compound	space group	system	theory	remark	atomic volume [Å³/atom]	observed
AgInCl4	C2/m	+0.75% biaxial strain in the (100) plane	PBE+D3(BJ)	-	25.3	-
orthorhombic InPtZn	Imma, No. 74	-1.2% [001] uniaxial strain	GGA-PBEsol	-	16.8	-
orthorhombic FeCoPdNi	Pmmm, No. 47	-	RPBE	-	12.7	-
InGaTe3	C2/m	-	GGA-PBE	-	33.5	-
rhombohedral ordered Sc0.75In0.25N	R-3m, No. 166	under 20 GPa pressure	GGA-PBEsol	-	10.6	-
tetragonal ordered LaAl0.5Ga0.5Se3	P4/mmm, No. 123	-	MACE-MPA-0 (machine-learned potential)	-	24.2	-
trigonal Cu2V4O9	P-3c1, No. 165	-	PBE+U	-	10.4	-
monoclinic CrPt2CoO4	C2/m, No. 12	biaxially strained by -0.75% in the (001) plane	SevenNet-0 (machine-learned potential)	doubtful: it relaxed to a cell whose proportions differ from the given one's by over 8%	11.9	-
TaNbO4	Cmmm	at 9 GPa	SevenNet-l3i5 (machine-learned potential)	-	11.7	-
C	Fd-3m	-	r²SCAN+rVV10	-	5.6	volume = 5.67 Å³/atom (303 K, diffraction)
orthorhombic InGaAlP3	Imm2, No. 44	-	PET-MAD-S 1.6 (machine-learned potential)	-	22.1	-
MgBi2	Cmcm	-	GGA-PBE	-	28.9	-
MgZn5O6	Cm	-3% uniaxial strain along [100]	MACE-MPA-0 (machine-learned potential)	-	12.2	-
monoclinic ordered WS0.75Se1.25	Cm, No. 8	biaxially strained by -1.5% in the (100) plane	CHGNet 0.3.0+D3(BJ) (machine-learned potential)	-	18.7	-
A15 V3As	Pm-3n	+1.5% biaxial strain in the (110) plane	GGA-PBEsol	-	13.0	-
hexagonal Ta3CrC2	P63/mmc, No. 194	-	AM05	-	12.4	-
Ruddlesden–Popper Li2SrNb2O7	I4/mmm, No. 139	biaxially strained by +2% in the (001) plane	GGA-PBE	-	12.3	unstrained Li2SrNb2O7 (I4/mmm): volume = 11.76 Å³/atom (diffraction)
cubic K2LuCuI6	Fm-3m, No. 225	-	PET-OMat-S (machine-learned potential)	-	40.1	-
rhombohedral ordered Cd0.25Zn0.75O	R3m, No. 160	-	GGA-PBEsol	-	12.8	-
perovskite KCoF3	-	-	MACE-MPA-0 (machine-learned potential)	-	14.3	volume = 13.49 Å³/atom (diffraction)
Pt2PdNiSi4	Pm	at 15 GPa	MACE-MPA-0 (machine-learned potential)	-	13.4	-
tetragonal ordered Ba0.5Ca0.5SnO3	P4/mmm, No. 123	-	GGA-PBE	-	14.4	-
tetragonal Ca3BiPO7	I4mm, No. 107	-	GGA-PBE	-	14.7	-
WS2	P63/mmc	+1.2% biaxial strain in the (0001) plane	PET-MAD-S 1.6+D3(BJ) (machine-learned potential)	-	18.3	unstrained WS2 (P63/mmc): volume = 17.68 Å³/atom (diffraction)